Simulation summary

Crystal; Space group; Case; Method; Remark; Result; experimental value
Si2GeSn; P3m1; (11-20) surface, 8.1 Å film, hydrogen-capped; DFT (PBE); -; computed band gap Eg 1.34 eV; -
Ni2BaP2; I4/mmm; -; MACE-MPA-0 (machine-learned potential); -; E_form -0.80 eV per atom; -
Tl3AsSe4; I-43m; -; HSEsol; -; computed band gap Eg 1.34 eV; -
PbSrS2O6; Pm; -; SevenNet-l3i5 (machine-learned potential); -; "transverse elastic wave velocity in the polycrystal 2.067 km/s; Debye temperature from elastic constants 276.8 K"; -
wurtzite GaAs; P63mc; -; PET-MAD-S 1.6 (machine-learned potential); -; bulk modulus B0 64 GPa; GaAs (zincblende, F-43m): bulk modulus 75.4 GPa
Bi4Sb4Te5Se7; P2/m; -; PBE+D3(BJ); -; excess enthalpy over a mechanical mixture of C2/m BiSbTe3 and C2/m BiSbSe3 -4.701 meV atom⁻¹; -
hexagonal GeSb4Te7; P-3m1; neutral Sb vacancy (site 2 of 2), 36-atom cell, from the pure elements; r2SCAN+rVV10; -; formation enthalpy 1.38 eV; -
wurtzite CdTe (11-20); -; 4.7 Å film; PBE+D3(BJ); -; computed band gap Eg 2.20 eV; CdTe (wurtzite, P63mc): band gap 1.53 eV (nanostructure, micro-photoluminescence)
FeCdO2; R-3m; N_O, 25% N; PW91; -; "density of states within about 0.4 eV of the Fermi energy 0.716 states/eV per atom; spin polarization near the Fermi level -64.19 %; total spin magnetic moment of the cell 7.802 Bohr magnetons; largest local spin magnetic moment μ_spin 3.647 Bohr magnetons"; -
rock-salt TaC; Fm-3m; -; DFT (LDA); -; density of states within about 0.4 eV of the Fermi energy 0.322 states/eV per atom; -
WSSe; R3m; -; SCAN; doubtful: it includes the strain energy of another functional's geometry; E_form -0.67 eV per atom; -
ZnCd3S4; Cm; neutral S-on-Cd antisite (site 2 of 3), 32-atom cell, from the pure elements; SevenNet-0 (machine-learned potential); -; formation enthalpy 2.77 eV; -
ReWB (110); Fmmm; 6.1 Å film; SevenNet-0 (machine-learned potential); -; surface formation energy 2.71 J/m²; -
rutile VO2 (001); -; 5.7 Å film; DFT (PBE); -; "⟨dNN⟩ 1.776 Å; extent of the slab's atomic coordinates along the surface normal 4.489 Å; min. internuclear distance 1.744 Å"; -
Pb2CdBr6; -; freestanding sheet; SCAN; doubtful: it includes the strain energy of another functional's geometry; alloy formation energy referenced to the corresponding PbBr2 and CdBr2 sheets 5.309 meV atom⁻¹; -
Mo2W3Nb2; C2/m; -; PET-OMat-S (machine-learned potential); -; wavenumber of the lowest-lying optical phonon at the Brillouin zone centre (negative if imaginary) 110.0 cm-1; -
ScInN2; Pmmn; -; DFT (LDA); -; "computed largest eigenvalue gap in the neighborhood of the Fermi level 1.611 eV; computed HOMO-LUMO energy gap ΔEHL 1.611 eV"; -
ZnHg2Te3 (010); Imm2; 6.7 Å film; Stillinger-Weber (force field); -; surface formation energy 0.44 J/m²; -
K2AgAuO4; P-1; -; SevenNet-l3i5+D3(BJ) (machine-learned potential); -; Debye temperature from elastic constants 272.6 K; -
VHfN2; Pmmn; -; DFT (PBE); -; volume per atom 10.2 Å³ per atom; -
GeBi2Se2Te2; R3m; freestanding sheet, 1 layer; DFT (LDA); doubtful; valence band maximum below the vacuum level 5.23 eV; -
marcasite-type RuP2; Pnnm; neutral P interstitial, 24-atom cell; DFT (r2SCAN); -; computed HOMO-LUMO energy gap ΔEHL 0.000 eV; -
InSc2YN4 (100); I4/mmm; 4.6 Å film; HSEsol; -; computed band gap Eg 2.14 eV; -
La5Sb3; P63/mcm; -; rev-vdW-DF2; -; density of states within about 0.4 eV of the Fermi energy 1.040 states/eV per atom; -